{"formula": "YAg", "sg": "Cmcm, orthorhombic", "xc": "PW91", "remark": "doubtful: it includes the strain energy of another functional's geometry", "energy of formation [eV/atom]": -0.35, "expt.": "YAg (Pm-3m): formation enthalpy -53.6 kJ/mol"}
{"formula": "Cs2Li2TeSe3", "sg": "P3m1, trigonal", "case": "at 0.5 GPa", "xc": "GGA-PBE", "calculated band gap [eV]": 0.89}
{"formula": "antiperovskite Fe3RhN", "case": "+0.5% biaxial strain in the (001) plane", "xc": "DFT-LDA", "calculated band gap [eV]": 0.00}
{"formula": "MoReSe4", "sg": "P-6m2, hexagonal", "xc": "rev-vdW-DF2", "density of states within about 0.2 eV of the Fermi level [states/eV per atom]": 0.553}
{"formula": "CuMnP", "sg": "P4/nmm, tetragonal", "case": "+2.4% uniaxial strain along [100]", "xc": "r²SCAN", "density of states within about 0.2 eV of the Fermi level [states/eV per atom]": 0.163, "largest spin moment on one atom [μB]": 3.544}
{"formula": "LiCuCl2", "sg": "P4/mmm, tetragonal", "xc": "GGA-PBE", "remark": "doubtful", "hole mass (harmonic mean over directions) [m_e]": 0.906}
{"formula": "GeSi2", "sg": "P-3m1, trigonal", "xc": "PET-OMat-S (machine-learned potential)", "volume [Å³/atom]": 21.4}
{"formula": "InGaS3", "sg": "R-3", "xc": "GGA-PBE", "volume [Å³/atom]": 20.8}
{"formula": "CoPd", "sg": "R-3m, rhombohedral", "xc": "r²SCAN", "remark": "doubtful: it includes the strain energy of another functional's geometry", "energy relative to the P-6m2 structure [meV/atom]": 7.56}
{"formula": "In2AlN3", "sg": "I-4m2, tetragonal", "xc": "GGA-PBEsol", "elastic constant C33 [GPa]": 202.8, "elastic constant C44 [GPa]": 96.08, "Poisson's ratio (Hill average)": 0.308, "Vickers hardness (empirical estimate) [GPa]": 10.31, "longitudinal speed of sound in a polycrystal [km/s]": 6.371, "transverse speed of sound in a polycrystal [km/s]": 3.355}
{"formula": "2H-SiC", "sg": "P63mc", "case": "-0.75% biaxial strain in the (0001) plane", "xc": "EDIP (force field)", "remark": "without LO-TO splitting", "top optical phonon [cm-1]": 1104, "expt.": "unstrained SiC (3-layer polytype, F-43m): highest zone-centre phonon 795 cm⁻¹ (Raman)"}
{"formula": "ScVBr6", "sg": "P-31m", "xc": "vdW-DF-cx", "net moment [μB/atom]": 0.25}
{"formula": "Co2Ni2Cu", "sg": "R3m, rhombohedral", "case": "+1.5% biaxial strain in the (0001) plane", "xc": "PET-OMat-S (machine-learned potential)", "volume [Å³/atom]": 11.2}
{"formula": "Ag3AsSe3", "sg": "R3c, rhombohedral", "xc": "mBJ", "mean electron mass [m_e]": 0.53}
{"formula": "Tl2In2V2O7", "sg": "P-3m1, trigonal", "xc": "PBE+U", "lattice constant a [Å]": 6.001, "lattice constant c [Å]": 7.922}
{"formula": "antiperovskite Fe3AlC", "case": "-0.75% biaxial strain in the (110) plane", "xc": "SevenNet-l3i5 (machine-learned potential)", "energy relative to the unstrained cell [meV/atom]": 1.138, "mean in-plane stress, positive in tension [GPa]": -2.309}
{"formula": "Mg7Ta", "sg": "Fm-3m, cubic", "case": "+3% uniaxial strain along [001]", "xc": "GGA-PBE", "energy relative to the unstrained cell [meV/atom]": 2.225, "uniaxial stress, positive in tension [GPa]": 1.252}
{"formula": "NiAgCu2", "sg": "R-3m, rhombohedral", "xc": "WC", "energy of formation [eV/atom]": 0.15}
{"formula": "Hf3Nb2O10", "sg": "I4/mmm, tetragonal", "xc": "DFT-LDA", "density of states within about 0.4 eV of the Fermi level [states/eV per atom]": 0.547}
{"formula": "ordered Sc0.8Al0.2N", "sg": "R-3m, rhombohedral", "case": "+3% biaxial strain in the (0001) plane", "xc": "GGA-PBE", "lattice constant a [Å]": 3.236, "lattice constant c [Å]": 37.87, "density [g/cm³]": 4.015, "mean distance to the nearest neighbour [Å]": 2.246, "shortest distance from Sc to its first shell of neighbours [Å]": 2.271, "longest distance from Sc to its first shell of neighbours [Å]": 2.276}
{"formula": "Lu2NbVO8", "sg": "I-4, tetragonal", "xc": "GGA-PBE", "remark": "doubtful: it includes the strain energy of another functional's geometry", "energy of formation [eV/atom]": -3.02}
{"formula": "Mn2FeAs2O8", "sg": "P2_1/c, monoclinic", "xc": "PBE+U", "energy of formation [eV/atom]": -1.86}
{"formula": "BaTaNb2O6", "sg": "Cm, monoclinic", "xc": "DFT-LDA", "volume [Å³/atom]": 12.7}
{"formula": "YIn4N5", "sg": "I4/m", "case": "+1.5% biaxial strain in the (001) plane, other dimensions held", "xc": "DFT-LDA", "mean electron mass [m_e]": 0.09}